Computed values

compound; space group; system; theory; remark; result; lab value
Pt3Ti5; P4/mmm; -; MACE-MPA-0 (machine-learned potential); "doubtful: it relaxed to a cell whose proportions differ from the given one's by over 8%; without LO-TO splitting"; highest zone-center phonon frequency 326 cm-1; -
Ag4CdO8Zn; F-43m; in the unit cell of Cu4ZnCdO8; r²SCAN; doubtful: the cells may be in different spin or electronic states, so their differences needn't come from the stated change; density of states within about 0.4 eV of the Fermi level 0.881 states/eV per atom; -
MnPt7; Cmmm; -; PBEsol+DMFT; -; "largest lasting moment of a d shell in the paramagnet 3.913 μB; largest instantaneous moment of a d shell 4.027 μB"; -
GeBi2Se4; R-3m; -; LDA; doubtful: it includes the strain energy of another functional's geometry; formation energy -0.1 eV/atom; -
BaFLiTe; P4/nmm; -; LMBJ; -; hole mass (harmonic mean over directions) 0.890 m_e; -
TiTaNbN3; P3m1; at 6 GPa; r²SCAN; -; "lattice constant a 3.035 Å; lattice constant c 7.630 Å; density 9.925 g/cm³; mean distance to the nearest neighbour 2.144 Å; shortest distance from N to its first shell of neighbours 2.103 Å; longest distance from N to its first shell of neighbours 2.227 Å"; -
HfAgSiAs; P4/nmm; -; SOGGA; -; density of states within about 0.2 eV of the Fermi level 0.217 states/eV per atom; -
osmium tetraphosphide; C2221; -; BLYP; -; hole mass (harmonic mean over directions) 0.417 m_e; -
Al4As5BiIn2; P3m1; -2.25% equibiaxial strain in (0001), other strain components zero; r²SCAN; -; "energy relative to the unstrained cell 13.55 meV/atom; mean in-plane stress, positive in tension -3.861 GPa"; -
B4CoPd7; Amm2; -; r²SCAN; doubtful: it includes the strain energy of another functional's geometry; formation energy -0.1 eV/atom; -
Co2MoSi3Ti3; Amm2; (001) in-plane biaxial strain of -1%; MACE-MPA-0 (machine-learned potential); -; volume 13 Å³/atom; -
RaSrCaFeS6; F-43m; spins alternating (111) planes; PBEsol; -; "density 4.402 g/cm³; mean distance to the nearest neighbour 2.506 Å"; -
F6NiRh; P-3; -; r²SCAN; doubtful; energy relative to the R-3 order 47.15 meV/atom; -
ramsdellite titanium dioxide; Pnma; (100) in-plane biaxial strain of +1%; HSE06; -; theoretical band gap 4.1 eV; unstrained TiO2 (phase not stated): band gap 3.0 eV (bulk)
AsB6P3Sb2; P3m1; -; HSE06; -; "theoretical smallest direct gap 2.047 eV; hole mass (harmonic mean over directions) 0.283 m_e"; -
η-Ni3Ti; P63/mmc; -; HSE06; doubtful: it includes the strain energy of another functional's geometry; formation energy -0.4 eV/atom; formation enthalpy -169 kJ/mol (by direct synthesis calorimetry)
Os2Pu; Fd-3m; -; PBEsol; -; volume 17 Å³/atom; volume 17.79 Å³/atom (diffraction)
BaSbSr; I4/mmm; -; PBEsol; -; volume 38 Å³/atom; -
iron(III) iodide; P-31m; -; r²SCAN; -; net magnetic moment 1.2 μB/atom; -
CoSn4; P4/nbm; -; PBEsol; -; volume 22 Å³/atom; -
Zr2TiCo2Si3; Cmc21; -; vdW-DF-C09; -; density of states within about 0.4 eV of the Fermi level 0.784 states/eV per atom; -
Ag5Pt3; Cmmm; -; EAM (force field); -; bulk modulus 146 GPa; -
Fe2PtNiN; P4/mmm; at 10 GPa; HSE06; -; theoretical band gap 0.0 eV; -
Ba3Bi2Ni2O12Sr; P-4m2; -; PBEsol+DMFT; -; theoretical band gap 0.0 eV; -